First-principles data

Ta2NbW2Mo4 (C2/m, no. 12) | r2SCAN | volume per atom 16 Å3/atom
Tb2TeS2 (Immm, no. 71) | r2SCAN+rVV10 | volume per atom 30 Å3/atom
Mg6Pt5Cu (P2/m) | r2SCAN | volume per atom 15 Å3/atom
C2H8N10 (P21/c, no. 14) | r2SCAN+rVV10 | volume per atom 9 Å3/atom [experiment: volume = 9.38 Å³/atom (150 K, diffraction)]
KMgNiAtO6 (P312, no. 149) | r2SCAN+U | volume per atom 16 Å3/atom
K2AmF7 (C2/c, no. 15) | r2SCAN | volume per atom 15 Å3/atom
RuCu3Zn4 (P4/mmm, no. 123) | r2SCAN | volume per atom 13 Å3/atom
La4Bi2Sb (I-42d) | r2SCAN+rVV10 | volume per atom 34 Å3/atom
Mg6ZnBi (Amm2, no. 38) | r2SCAN | volume per atom 22 Å3/atom
gibbsite (Al(OH)3) | r2SCAN+rVV10 | volume per atom 7 Å3/atom [experiment: volume = 7.64 Å³/atom (diffraction)]
Sr2VMoO6 (I4/mmm) | r2SCAN+U | volume per atom 12 Å3/atom
K2CdZrSe4 (P2/m, no. 10) | r2SCAN+rVV10 | volume per atom 27 Å3/atom
YHf2Zn9 (R-3m, no. 166) | r2SCAN | volume per atom 16 Å3/atom
La2Y2Mg (C2/m, no. 12) | r2SCAN | volume per atom 33 Å3/atom
Ba4GaSn3 (Pmm2, no. 25) | r2SCAN | volume per atom 39 Å3/atom
C26H32B2N2P2 (P-1) | r2SCAN+rVV10 | volume per atom 10 Å3/atom
SrAgZn2 (R3m, no. 160) | r2SCAN | volume per atom 24 Å3/atom
C7H8N2OS (P21/c) | r2SCAN+rVV10 | volume per atom 10 Å3/atom
MgZr3Ir4 (R-3m, no. 166) | r2SCAN | volume per atom 17 Å3/atom
MoO2 (Fm-3m) | r2SCAN+U | volume per atom 10 Å3/atom [experiment: MoO2 (P21/c): volume = 10.96 Å³/atom (diffraction)]
C16H16N2OS (P-1, no. 2) | r2SCAN+rVV10 | volume per atom 9 Å3/atom
Pb4Zr2Sb2O13 (Imm2, no. 44) | r2SCAN | volume per atom 15 Å3/atom
Sc3Co7B2 (R-3m, no. 166) | r2SCAN | volume per atom 12 Å3/atom
BaCaAu2Ge2 (P-3m1, no. 164) | r2SCAN | volume per atom 24 Å3/atom
In2TiO3 (Pnma, no. 62) | r2SCAN+U | volume per atom 18 Å3/atom
AlSn4Se6 (P1, no. 1) | r2SCAN+rVV10 | volume per atom 31 Å3/atom
KGaH4 (P42/nmc, no. 137) | r2SCAN | volume per atom 16 Å3/atom [experiment: KGaH4 (Pnma): volume = 15.26 Å³/atom (diffraction)]
Ce2NbReN6 (P21/c) | r2SCAN | volume per atom 12 Å3/atom
Mg2Cu5Zn (P4/mmm, no. 123) | r2SCAN | volume per atom 13 Å3/atom
Rb2FeSe2 (Ibam, no. 72) | r2SCAN+rVV10 | volume per atom 31 Å3/atom
Tl2F3 (C2/m, no. 12) | r2SCAN | volume per atom 20 Å3/atom
LaPdGa3 (Cmcm, no. 63) | r2SCAN | volume per atom 20 Å3/atom